With HSE06, we obtain for Rb₃CoH₆ in No. 225 a volume per atom of 15.6 Å³ per atom.

Calculations on CrNi₆Sn in No. 123 (+2% uniaxial strain along [001]) with PBEsol yield an E_strained − E_unstrained of 2.371 meV per atom and a tension-positive uniaxial stress of 3.494 GPa.

Calculations on CsAcSe2 in P63/mmc with r2SCAN+rVV10 yield an electron band mass of 0.54 m_e.

With LDA, we obtain for Bi₂Sb₂STe₅ in No. 160 (+2% uniaxial strain along [11-20]) a hole conductivity effective mass (directional harmonic mean) of 0.210 m_e.

Calculations on Al₅InN₆ in No. 10 with PBEsol (remark: doubtful) yield an electron band mass of 0.36 m_e.

With r2SCAN, we obtain for CaZn2O3 in I-4m2 an E_f of -2.06 eV atom⁻¹.

With PBEsol, we obtain for Sr₃CuPtO₆ in No. 15 a lattice parameter along the a axis of 9.322 Å, a b lattice parameter of 9.651 Å, a unit-cell parameter c of 6.645 Å, a density of 6.862 g/cm^3, an average nearest-neighbour interatomic distance of 2.122 Å and a β (conventional cell) of 91.08 °. In the lab, it shows a = 9.34, c = 6.68 Å (monoclinically distorted K4CdCl6-type, single crystal x-ray diffraction, on the paper's own axes).

Calculations on MnFe6 in C2/m with MEAM (force field) (remark: not the ground state) yield an isotropic shear modulus μ (Hill approximation) of 42.86 GPa, a Young's modulus (Voigt–Reuss–Hill average) of 118.3 GPa, a Poisson's ratio from the Hill-averaged bulk and shear moduli of 0.381, a longitudinal sound velocity v_l (polycrystalline) of 5.337 km s⁻¹, a shear sound speed (polycrystalline) of 2.344 km s⁻¹ and a θ_D from the mean sound velocity of 345.5 K.

Calculations on Pb₃CdSe₄ in No. 38 (at 4 GPa) with GW (G0W0@HSE06) (remark: doubtful) yield a refractive index n (λ = 589 nm) of 5.366 and a k at 589 nm of 1.003.

With MS0, we obtain for CsRbBr2Cl4 in R-3m an electron band mass of 1.28 m_e.

With PBEsol, we obtain for MoB₄ in No. 71 a θ_D from the mean sound velocity of 1091 K.

Calculations on Sc₂Se₃ in No. 70 (+3% uniaxial strain along [001], other dimensions held) with HSE12s yield a calculated E_gap of 1.58 eV. Experimentally, unstrained Sc2Se3 (Fddd) has a band gap of 2.13 eV.